First-principles data

[MS2] AuBaAs [P-6m2]: ΔE_f = -0.9 eV/atom
[r2SCAN] TiWN2 [P-6m2]: wavenumber of the lowest-lying optical phonon at the Brillouin zone centre (negative if imaginary) = 221.5 1/cm
[PBEsol] parascandolaite (KMgF3), +1.6% (001) biaxial strain (remark: without LO-TO splitting): highest Γ-point phonon frequency = 498 1/cm [expt.: unstrained KMgF3 (Pm-3m): highest zone-centre phonon = 456.7 cm⁻¹ (single crystal, infrared reflectivity at room temperature)]
[PBEsol] L12 Pt3Cu [Pm-3m]: electron-phonon resistivity at 300 K = 8 uOhm cm
[PET-OMAD-S (machine-learned potential)] BeTaSi [P6_3/mmc]: G_H = 122.5 GPa, VRH Young's modulus = 296.4 GPa, C11 = 349.0 GPa, C12 = 128.9 GPa, C13 = 78.65 GPa, C33 = 282.3 GPa
[PBEsol] zinc-blende BP [F-43m], +1.5% uniaxial strain along [111]: bulk modulus K = 162 GPa [expt.: unstrained BP (F-43m): bulk modulus = 173 GPa]
[PBEsol] Ru3Pt [P-6m2]: basal-plane resistivity scaling figure of merit (ρ_0λ) = 5.091 10⁻¹⁶ Ω m², ρλ figure of merit for c-axis transport = 11.89 10⁻¹⁶ Ω m²
[PET-OMat-S (machine-learned potential)] cubic Laves phase HfZn2, +0.8% (001) biaxial strain: mean atomic volume = 17 Å3/atom [expt.: unstrained HfZn2 (Fd-3m): volume = 16.34 Å³/atom (diffraction)]
[PBE] rock-salt LaSb [Fm-3m]: mean atomic volume = 35 Å3/atom [expt.: volume = 34.35 Å³/atom (diffraction)]
[PBEsol] fcc Ir, +1.2% [001] uniaxial strain: mean atomic volume = 14 Å3/atom [expt.: unstrained Ir (Fm-3m): volume = 14.15 Å³/atom (diffraction)]
[PBEsol] rock-salt HfN [Fm-3m], +2.4% biaxial strain in the (110) plane: dimensionless electron–phonon coupling λ_el-ph = 0.764, electron mean free path at 300 K = 5.493 nm
[PBE+SOC] YAl2Si2 [P-3m1]: D(E) averaged from about 0.2 eV below to about 0.2 eV above E_F = 0.320 states/eV per atom
[LDA] half-Heusler ScAuSn [F-43m]: ΔE_f = -0.9 eV/atom
[PBEsol] Sc2GaN3 [I4/mmm], -4.5% [001] uniaxial strain, lateral dimensions fixed: calculated E_g (direct) = 0.306 eV
[PBEsol] NbN [P6_3mc]: calculated electronic band gap = 0.0 eV [expt.: NbN (phase not stated): band gap = 0 eV (a metal, no gap)]
[WC] Rb2Te [Fm-3m], lattice parameters set to Rb2Se values: conduction-band effective mass = 0.29 m_e